Crystal & Space group & System & Functional & Remark & Result & observed \\
\hline
orthorhombic CoPt$_2$Cu$_4$ & Immm, no. 71 & (100) slab, t$_{film}$ = 4.0 Å & r2SCAN+rVV10 & - & WF 4.70 eV & - \\
trigonal HfOsP & P31m, no. 157 & As substitutional on P (next to 6 Hf and 3 Os), 1/9 substitution & DFT (r2SCAN) & - & unit-cell parameter a 6.407 Å; lattice parameter c 3.832 Å; average distance from the dopant site to its 9 nearest neighbors 2.682 Å; lattice volume change on a per-atom basis 0.884 % & - \\
trigonal Ti$_2$TaAlC$_2$ & P$\bar{3}$m1, no. 164 & Si substitutional on C (next to 3 Ta and 3 Ti), 1/16 substitution & DFT-PBEsol & - & DOS within ~0.4 eV of E$_F$ 0.342 states/eV per atom & - \\
monoclinic Sr$_2$H$_3$B$_5$O$_{11}$ & C2, no. 5 & neutral native B interstitial, 42-atom supercell, referenced to the pure elements & hybrid DFT (HSE06) & - & ΔE$_f$ 2.35 eV & - \\
SnGe2Si3N8 & Imm2 & neutral Si vacancy (4-fold site), 28-atom cell, from the pure elements & DFT (LDA) & doubtful: it includes the strain energy of another functional's geometry & ΔE$_f$ 8.18 eV & - \\
monoclinic Hf$_4$TiVN$_4$ & Cm, no. 8 & - & DFT (r2SCAN) & - & theoretical band gap 0.00 eV & - \\
monoclinic Ag$_2$TaPO$_6$ & C2/m, no. 12 & - & DFT-PBEsol & - & effective mass of electrons 0.56 m₀ & - \\
orthorhombic perovskite zinc metagermanate & - & (100) slab, t$_{film}$ = 7.6 Å & DFT (r2SCAN) & - & ionization potential 6.90 eV & - \\
tetragonal In$_2$Al$_3$P$_5$ & I$\bar{4}$m2, no. 119 & - & hybrid DFT (HSE06) & - & theoretical largest eigenvalue gap in the neighborhood of the Fermi level 2.059 eV; theoretical energy gap between occupied and unoccupied states 2.059 eV & - \\
Mg4GaSn3 & P4/mmm & - & DFT (r2SCAN) & - & unit-cell parameter a 3.243 Å; lattice parameter c 16.96 Å & - \\
tetragonal PtAu$_8$ & I4/mmm, no. 139 & - & EAM (force field) & - & C44 43.93 GPa; Hill-averaged Poisson ratio 0.421; isotropic aggregate V$_P$ 3.230 km s⁻¹; polycrystalline shear wave velocity 1.193 km s⁻¹; Debye temperature from elastic constants 157.6 K & - \\
monoclinic ZrTaSn$_2$S$_8$ & P2/m, no. 10 & neutral Zr antisite on the Sn site (site 1 of 2), supercell of 24 atoms & rev-vdW-DF2 & - & DOS within ~0.4 eV of E$_F$ 0.285 states/eV per atom & - \\
ScSbSe$_2$Te & - & nanosheet & AM05 & doubtful & ionization potential 4.69 eV & - \\
hexagonal TiTaAlC & P$\bar{6}$m2, no. 187 & S substitutional on C, 1/8 substitution & DFT (r2SCAN) & - & DOS within ~0.4 eV of E$_F$ 0.371 states/eV per atom & - \\
Ca3Ir4Ge4 & I-43m & neutral Ca vacancy, 33-atom cell, from the pure elements & SG4 & doubtful: it includes the strain energy of another functional's geometry & ΔE$_f$ 2.86 eV & - \\
trigonal Ac$_2$S$_2$Te & P$\bar{3}$m1, no. 164 & (11$\bar{2}$0) slab, t$_{film}$ = 4.8 Å & HISS & doubtful: it includes the strain energy of another functional's geometry & specific surface energy 0.61 J m⁻² & - \\
triclinic Nb$_3$Se$_5$ & P1, no. 1 & S substitutional on Se (site 4 of 10), 1/30 substitution & vdW-DF3-opt2 & doubtful: it includes the strain energy of another functional's geometry & substitution energy -0.61 eV & - \\
trigonal In$_8$P$_5$As$_3$ & P3m1, no. 156 & neutral In vacancy (site 6 of 8), 48-atom supercell, referenced to the pure elements & r2SCAN+D3(BJ) & doubtful: it includes the strain energy of another functional's geometry & ΔE$_f$ 4.60 eV & - \\
rhombohedral ZrTi$_3$NbN$_5$ & R3m, no. 160 & neutral Nb antisite on the Zr site, supercell of 40 atoms & DFT (r2SCAN) & - & mean radial displacement of the defect's first coordination shell (positive outward) -0.009 Å & - \\
monoclinic In$_4$S$_3$Se$_3$ & Cm, no. 8 & - & HSEsol & - & theoretical largest eigenvalue gap in the neighborhood of the Fermi level 1.694 eV; theoretical energy gap between occupied and unoccupied states 1.694 eV & - \\
tetragonal Ta$_3$Au & P4/mmm, no. 123 & (110) slab, t$_{film}$ = 4.8 Å & DFT (r2SCAN) & - & theoretical band gap 0.00 eV & bulk Ta3Au (A15, Pm-3n): band gap = 0 eV (a metal, no gap) \\
Sr2TaNbO6 & P4/mmm & neutral O vacancy (next to 1 Nb and 1 Ta), 30-atom cell & DFT (r2SCAN) & - & DOS within ~0.4 eV of E$_F$ 0.247 states/eV per atom & - \\
trigonal Ta$_2$Nb$_3$C$_2$N$_3$ & P3m1, no. 156 & neutral N vacancy (site 2 of 3), supercell of 40 atoms & hybrid DFT (HSE06) & - & DOS within ~0.4 eV of E$_F$ 0.342 states/eV per atom & - \\
rhombohedral silver indium disulfide (AgInS$_2$) & R3m, no. 160 & neutral S vacancy (6-fold site), 28-atom supercell, referenced to the pure elements & TM & doubtful: it includes the strain energy of another functional's geometry & ΔE$_f$ 1.77 eV & - \\
hexagonal Ba$_2$AuCuAs$_2$ & P$\bar{6}$m2, no. 187 & (11$\bar{2}$0) slab, t$_{film}$ = 4.4 Å & SG4 & - & E$_{vac}$ − E$_{CBM}$ 2.07 eV & - \\
TlSe-type InGaTe$_2$ & I4/mcm, no. 140 & Be substitutional on Ga, 1/8 substitution & PET-OMAD-S (machine-learned potential) & - & substitution energy 0.37 eV & - \\
orthorhombic Ba$_2$AuCu$_3$As$_4$ & C222, no. 21 & Zn substitutional on As (site 1 of 3), 1/12 substitution & hybrid DFT (HSE06) & - & DOS within ~0.4 eV of E$_F$ 0.261 states/eV per atom & - \\
tetragonal Sr$_2$Cu$_2$ZnO$_2$Se$_2$ & I4/mmm, no. 139 & (100) slab, t$_{film}$ = 6.0 Å & DFT-PBEsol & - & theoretical band gap 0.21 eV & bulk Sr2Cu2ZnO2Se2 (I4/mmm): band gap = 2.16 eV (powder, diffuse reflectance) \\
trigonal LaNiIn & P31m, no. 157 & Cd substitutional on In, 1/9 substitution & DFT-PBEsol & - & DOS within ~0.4 eV of E$_F$ 0.720 states/eV per atom & - \\
zinc monoselenide (ZnSe) & - & Rh substitutional on Zn, 1/16 substitution & mTASK & - & total magnetization of the cell 3 μB; maximum atom-resolved spin moment 1.911 μB & - \\
C15 PuIr$_2$ & - & - & HISS & doubtful: the cells may be in different spin or electronic states, so their differences needn't come from the stated change & DOS within ~0.4 eV of E$_F$ 0.945 states/eV per atom; spin polarization near the Fermi level 49.19 %; maximum atom-resolved spin moment 4.575 μB & - \\
rhombohedral Ni$_6$Co$_2$CuIn$_6$ & R$\bar{3}$, no. 148 & - & DFT-PBEsol & - & DOS within ~0.4 eV of E$_F$ 0.901 states/eV per atom; spin polarization near the Fermi level -43.31 %; maximum atom-resolved spin moment 1.791 μB; Ni$_2$CuIn$_2$–Ni$_2$CoIn$_2$ mixing energy (P$\bar{3}$m1 endmembers as reference) -2.630 meV/atom & - \\